Ga<sub>9</sub>In<sub>2</sub>YN<sub>12</sub> in P1, triclinic / r2SCAN (remark: doubtful) / hole effective mass (harmonic mean over directions) 0.617 m_e
MgSrF<sub>4</sub> in P4/mmm, tetragonal / PBEsol / elastic stiffness constant C<sub>11</sub> 126.2 GPa / elastic stiffness constant C<sub>12</sub> 72.53 GPa / elastic stiffness constant C<sub>13</sub> 48.06 GPa / elastic stiffness constant C<sub>33</sub> 200.9 GPa / elastic stiffness constant C<sub>44</sub> -662.0 GPa
VNbO<sub>5</sub> in Cm, monoclinic, neutral O monovacancy (next to 1 Nb and 2 V), supercell of 28 atoms / r2SCAN / net spin magnetisation per cell 2 μB
Sn<sub>3</sub>VO<sub>8</sub> in Immm, orthorhombic / r2SCAN / maximum local spin moment 1.012 μB
ZrS<sub>2</sub> in P2<sub>1</sub>/c, monoclinic, (001) slab, slab thickness = 12.4 Å / HSE06@PBE / EA 3.9 eV
PdRuSi<sub>4</sub> in R-3m, rhombohedral, neutral Pd monovacancy, 24-atom supercell, referenced to the pure elements / WC (remark: doubtful: it includes the strain energy of another functional's geometry) / formation energy E<sub>f</sub> 1.9 eV
NiPdSi in P31m, trigonal, Si-site Cu (next to 3 Ni and 6 Pd), 1/9 substitution / PET-OMat-S (machine-learned potential) / substitution energy E<sub>sub</sub> 1.6 eV
α-PbO2-type TiO<sub>2</sub>, O-site N, 1/16 substitution / WC / theoretical largest energy gap near the Fermi level 1.399 eV / theoretical energy separation between the highest filled and lowest empty states 0.732 eV; vs observed: TiO2 (Pbcn): optical gap = 3.18 eV (nanostructure, roughly, taken as an indirect gap, at an unstated temperature, by EELS and diffuse reflectance, on a nanocrystalline powder)
SnMgGeO<sub>5</sub> in Amm2, orthorhombic / r2SCAN (remark: doubtful) / hole effective mass (harmonic mean over directions) 2.034 m_e
ZrSi, (010) film, about 10 Å thick / revPBE (remark: doubtful) / DOS near E<sub>F</sub> (about ±0.2 eV) 0.372 states/eV per atom
Be<sub>2</sub>CaCS in P3m1, trigonal, S-site P, +1.2% biaxial strain in the (0001) plane (indexed on the ordered cell), 1 in 6 / PBEsol (remark: doubtful) / net spin magnetisation per cell 0.001 μB / maximum local spin moment 0.000 μB
α-Al<sub>2</sub>O<sub>3</sub> / PBE / a-axis lattice constant 4.809 Å / c-axis length 13.12 Å / density 3.865 g/cm^3 / average distance from each atom to its closest neighbor 1.874 Å / closest atom–atom distance 1.874 Å; vs observed: a = 4.76, c = 12.99 Å (sapphire), density = 4 g/cm³ (corundum, 298 K)
Mo<sub>2</sub>SeS<sub>3</sub> in Cm, monoclinic, 2D sheet, 2 ML / PBE+D3(BJ) / average distance from each atom to its closest neighbor 2.420 Å / out-of-plane distance between the outermost atoms 9.624 Å / mean interlayer distance 6.160 Å
Co<sub>3</sub>Ti<sub>3</sub>Si<sub>2</sub>Ge in P-6, hexagonal / PBE / density 6.269 g/cm^3 / average distance from each atom to its closest neighbor 2.421 Å / a-axis lattice constant 6.094 Å / c-axis length 3.699 Å / Ge–neighbour distance averaged over the 9 closest atoms 2.543 Å / Si–neighbour distance averaged over the 9 closest atoms 2.466 Å
hP12-WB<sub>2</sub>, neutral W monovacancy, supercell of 48 atoms, under boron-rich conditions / PBE / formation energy E<sub>f</sub> 1.1 eV
Cd<sub>2</sub>Mg<sub>2</sub>SeTe<sub>3</sub> in Pmmm, orthorhombic, neutral Se monovacancy, supercell of 32 atoms / AM05 / DOS near E<sub>F</sub> (about ±0.4 eV) 0.112 states/eV per atom
Sn<sub>2</sub>Nb<sub>3</sub>Ta<sub>3</sub> in Pmm2, orthorhombic, Ta-site Zr (site 2 of 2), 16.7% Zr-doped / PBEsol / a-axis lattice constant 5.234 Å / lattice constant b 5.332 Å / c-axis length 5.290 Å / mean distance between the dopant and its 14 nearest neighbours 3.086 Å / per-atom volume change ΔV/V<sub>0</sub> 1.479 %
HgCd<sub>5</sub>S<sub>6</sub> in Pm, monoclinic / WC / theoretical electronic band gap 0.7 eV
Ti<sub>2</sub>N in Fddd, orthorhombic / AM05 / theoretical electronic band gap 0.0 eV
AlCu in Pmmn / PBE+D3(BJ) (remark: doubtful: it includes the strain energy of another functional's geometry) / heat of formation -0.1 eV per atom; vs observed: AlCu (η2, C2/m): formation enthalpy = -39.9 kJ/mol
SiGe<sub>7</sub> in Cmm2, orthorhombic, neutral Si interstitial, Si-rich chemical potentials, 32 atoms per supercell, biaxial ε<sub>∥</sub> = -1% in (110) / LDA (remark: doubtful: it includes the strain energy of another functional's geometry) / formation energy E<sub>f</sub> 3.6 eV
GeSiO<sub>4</sub> in Pmn2<sub>1</sub>, orthorhombic, (100) slab, slab thickness = 8.3 Å / PBE / theoretical smallest direct gap 1.171 eV
AgNO<sub>2</sub> in Imm2, orthorhombic / LDA / atomic volume 12 Å³ per atom; vs observed: volume = 14.10 Å³/atom (diffraction)
Ge<sub>2</sub>BiSbTe<sub>5</sub> in Cm, monoclinic / MACE-MPA-0 (machine-learned potential) / atomic volume 33 Å³ per atom